Simulation summary

Compound & Symmetry & Method & V/N [Å³ per atom] & experimental value \\
\hline
BaCo2N2 & I4/mcm & DFT-r2SCAN & 16.4 & - \\
V4AlGeC2 & P-6m2 & DFT-r2SCAN & 11.8 & - \\
double perovskite Ba2CoWO6 & - & DFT-r2SCAN & 13.3 & volume 13.33 Å³/atom (diffraction) \\
BiSc3Te2 & R-3m & r2SCAN+rVV10 & 25.9 & - \\
Mo3Fe3C & Fd-3m & DFT-r2SCAN & 12.5 & - \\
C16 Zr2Ni & - & DFT-r2SCAN & 18.3 & volume 18.47 Å³/atom (diffraction) \\
PbSnTe2 & R-3m & DFT-r2SCAN & 33.6 & - \\
Ti2WO6 & P-31m & r2SCAN+U & 10.7 & - \\
Co3Al2Si & P-3m1 & DFT-r2SCAN & 11.0 & - \\
ordered TiGe1.5Si0.5 & C222_1 & DFT-r2SCAN & 15.3 & - \\
Cd2ZnSe2S & Imm2 & DFT-HSE06 & 25.7 & - \\
ThCo2Sn2 & P4/nmm & DFT-r2SCAN & 19.9 & - \\